DFT results

* Ba2AgAuSb2 (Pc), -0.5% uniaxial strain along [100]: HSE calculated energy band gap 0.34 eV
* orthorhombic IrGa2 (Immm, no. 71): r2SCAN-L atomic volume 14.5 Å3/atom; vs measured: IrGa2 (Cmcm): volume = 15.32 Å³/atom (diffraction)
* rhombohedral Ga3Al2P4Bi (R3m, no. 160): r2SCAN+rVV10 ΔH_f -0.41 eV per atom
* tetragonal NbVAu2 (P4/mmm, no. 123), under biaxial strain of +1.5% in the (110) plane: HSE03 (remark: without LO-TO splitting) maximum zone-center phonon frequency (no LO-TO splitting) 199 cm⁻¹
* rhombohedral BeCuSb (R-3m, no. 166): GGA-PBEsol DOS within ~0.2 eV of E_F 0.346 states/eV per atom
* hexagonal AgCuAl2O4 (P-6m2, no. 187), under biaxial strain of -1.2% in the (0001) plane: LDA+U atomic volume 9.9 Å3/atom
* rhombohedral LaNiCuGa (R3m, no. 160): r²SCAN ΔH_f -0.43 eV per atom
* cubic NiPt3Al8 (Pm-3m, no. 221): optB88-vdW DOS within ~0.4 eV of E_F 0.413 states/eV per atom
* trigonal Li2BaSe2 (P-3m1, no. 164): PET-OMat-S (machine-learned potential) (remark: without LO-TO splitting) maximum zone-center phonon frequency (no LO-TO splitting) 341 cm⁻¹
* tetragonal WZnAl2 (I-4m2, no. 119): HSE (remark: without LO-TO splitting) maximum zone-center phonon frequency (no LO-TO splitting) 359 cm⁻¹
* MgSc2Cu (P4/mmm): DFT-LDA ΔH_f -0.15 eV per atom
* tetragonal Cs2CaCl4 (I4/mmm, no. 139): GGA-PBEsol mean high-frequency relative permittivity 2.658, polarization-averaged long-wavelength refractive index 1.630, linear birefringence (e-ray index minus o-ray index) 0.003
* tetragonal YPt2Li (I4/mmm, no. 139), same cell size and shape as YPt2Cu: GGA-PBEsol resistivity ρ at 300 K 18.3 micro-ohm cm
* monoclinic Fr2Rb2CuAg3Te4 (Cm, no. 8): PET-MAD-S 1.6 (machine-learned potential) ΔH_f -0.72 eV per atom
* PtNi5 (P2/m): MACE-MPA-0 (machine-learned potential) atomic volume 11.8 Å3/atom
* InBr2I (C2/m): HISS calculated energy band gap 2.39 eV
* LuCuGe (P63/mmc): PET-OMAD-S (machine-learned potential) softest optical mode frequency at q = 0 (negative if unstable) -91.11 cm⁻¹
* monoclinic arsenic(III) selenide (P21/c, no. 14): rVV10 atomic volume 26.7 Å3/atom; vs measured: volume = 25.62 Å³/atom (diffraction)
* L12 PtNi3 (Pm-3m, no. 221), under biaxial strain of +0.5% in the (001) plane: r²SCAN (remark: without LO-TO splitting) maximum zone-center phonon frequency (no LO-TO splitting) 254 cm⁻¹
* WMoRu (P4/nmm), on the lattice of NbMoRu: GGA-PBEsol ρλ figure of merit for c-axis transport 29.62 10⁻¹⁶ Ω m²
* tetragonal CsBeP (P4/nmm, no. 129): PET-OMat-S+D3(BJ) (machine-learned potential) ΔH_f -0.37 eV per atom
* hexagonal Ca2Ag6AlGa3 (P-6m2, no. 187): PET-OMat-S (machine-learned potential) atomic volume 20.4 Å3/atom
* BaSr2NiO4 (C2/c), at 7.5 GPa: r²SCAN (remark: without LO-TO splitting) maximum zone-center phonon frequency (no LO-TO splitting) 669 cm⁻¹
* tetragonal Al2PAs (I-42d, no. 122): PBEsol on HSE06 bands with spin–orbit coupling orientation-averaged electron mobility at room temperature 501.4 cm2/V·s, electron mobility perpendicular to the c axis at room temperature 511.2 cm2/V·s, c-axis electron mobility μ_n (300 K) 481.7 cm2/V·s, one-third of the trace of the hole mobility tensor at room temperature 143.2 cm2/V·s, μ_h in the basal plane at room temperature 141.9 cm2/V·s, μ_h along c at room temperature 145.9 cm2/V·s